First-principles data

## orthorhombic TaNbSi in Fmmm
PBEsol results
V/N: 15.9 Å3/atom

## cubic Ag2Sb in Fm-3m
BEEF-vdW results
V/N: 24.7 Å3/atom

## trigonal NaCaLaF6 in P3, -3% isotropic strain within the (0001) plane
r2SCAN+SOC results
V/N: 12.8 Å3/atom

## orthorhombic ScWO4 in Cmmm
HSE06 results
V/N: 11.5 Å3/atom

## rutile tungsten dioxide, +1% isotropic strain within the (100) plane
WC results
V/N: 11.1 Å3/atom
experiment: unstrained WO2 (P21/c): volume = 11.09 Å³/atom (diffraction)

## orthorhombic gallium vanadate (GaVO4) in Cmcm
PBEsol results
V/N: 11.5 Å3/atom

## HfNbMo2 in Fm-3m
PBEsol results
V/N: 16.9 Å3/atom

## LaCuS2 in Pmma
MS0 results
V/N: 24.8 Å3/atom
experiment: LaCuS2 (P21/c): volume = 20.86 Å³/atom (diffraction)